{"formula": "diindium pentatelluride", "sg": "C2/m, monoclinic", "xc": "r2SCAN+rVV10", "highest phonon frequency [cm-1]": 206}
{"formula": "Ge3AsP2", "sg": "C2/m, monoclinic", "xc": "r2SCAN+rVV10", "rms displacement at 298 K (P, a) [Å]": 0.115, "rms displacement at 298 K (P, b) [Å]": 0.093, "rms displacement at 298 K (P, c) [Å]": 0.099}
{"formula": "Y3NiAlS7", "sg": "P63, hexagonal", "xc": "r2SCAN", "rms displacement at 298 K (Y, c) [Å]": 0.090, "rms displacement at 298 K (Y, perpendicular to c) [Å]": 0.090, "rms displacement at 298 K (Ni, c) [Å]": 0.092, "rms displacement at 298 K (Ni, perpendicular to c) [Å]": 0.090, "rms displacement at 298 K (Al, c) [Å]": 0.076, "rms displacement at 298 K (Al, perpendicular to c) [Å]": 0.091}
{"formula": "SmPtP", "sg": "P-6m2, hexagonal", "xc": "r2SCAN", "electron phonon coupling lambda": 0.43, "three lowest branches share of lambda [%]": 39, "superconducting temperature without 4f moments [K]": 0.42, "superconducting temperature anisotropic without 4f moments [K]": 0.75, "superconducting temperature by McMillan's formula without 4f moments [K]": 0.49, "superconducting temperature by Allen and Dynes formula without 4f moments [K]": 0.50}
{"formula": "LiMgAuSn", "sg": "F-43m, cubic", "xc": "r2SCAN + SOC", "remark": "The undoped crystal's own electrons and holes change the coefficient by 10 μV/K or more up to 10²⁰ per cm³ at 300 K, up to 10²¹ at 600 K and up to 10²¹ at 900 K, and the second set's often at heavier doping and lower temperature too. Those values, of which some even have their sign reversed, hang on the overlap, and on giving electrons and holes the same relaxation time. r2SCAN can close a real gap. HSE06 gives these bands no gap", "undoped Seebeck coefficient with scattering by density of states (300 K) [μV/K]": 5, "undoped Seebeck coefficient with scattering by density of states (600 K) [μV/K]": 12, "undoped Seebeck coefficient with scattering by density of states (900 K) [μV/K]": 21}
{"formula": "ordered CdSe0.5S0.5", "sg": "I-42d, tetragonal", "xc": "r2SCAN+rVV10", "mean on site force constant (Cd) [N/m]": 93, "mean on site force constant (Se) [N/m]": 121, "mean on site force constant (S) [N/m]": 126}
{"formula": "SrPdF5", "sg": "C2/c", "xc": "r2SCAN", "nearest neighbours (Pd–F) [Å]": 1.93, "nearest neighbours (Sr–F) [Å]": 2.37}
{"formula": "CsMgI3", "sg": "P63/mmc", "case": "holes", "xc": "HSE06 + SOC", "highest power factor over relaxation time (with a coefficient of at least 100 microvolt per K, 300 K) [×10¹⁰ W/(m K² s)]": 11}
{"formula": "ordered Ga0.5Al0.5Sb", "sg": "I-42d, tetragonal", "case": "mobile electrons", "xc": "r2SCAN + SOC", "remark": "The undoped crystal's own electrons and holes change the coefficient by 10 μV/K or more up to 10¹⁸ per cm³ at 900 K, and the second set's often at heavier doping and lower temperature too. Those values hang on the gap, and on giving electrons and holes the same relaxation time. r2SCAN usually makes a gap too narrow. HSE06 gives these bands a gap of 1.23 eV", "highest power factor over relaxation time (300 K) [×10¹⁰ W/(m K² s)]": 23, "highest power factor over relaxation time (600 K) [×10¹⁰ W/(m K² s)]": 70, "highest power factor over relaxation time (900 K) [×10¹⁰ W/(m K² s)]": 120}
{"formula": "Na2SiO2(OH)2·4H2O", "sg": "P-1, triclinic", "case": "mobile electrons", "xc": "r2SCAN + SOC", "Seebeck coefficient at 900 K (doping 1e+18 per cm³) [μV/K]": -552, "Seebeck coefficient at 900 K (doping 1e+19 per cm³) [μV/K]": -355, "Seebeck coefficient at 900 K (doping 1e+20 per cm³) [μV/K]": -170}
{"formula": "Ag2CuPO4", "sg": "P1, triclinic", "case": "p-type carriers", "xc": "HSE06 + SOC", "highest power factor over relaxation time (300 K) [×10¹⁰ W/(m K² s)]": 11, "highest power factor over relaxation time (600 K) [×10¹⁰ W/(m K² s)]": 23, "highest power factor over relaxation time (900 K) [×10¹⁰ W/(m K² s)]": 29}
{"formula": "GeO2", "sg": "Ama2", "xc": "r2SCAN", "remark": "without LO-TO splitting", "top optical phonon [cm-1]": 957, "experiment": "GeO2 (rutile-type, P42/mnm): highest zone-centre phonon = 873 cm⁻¹ (300 K, micro-Raman spectroscopy)"}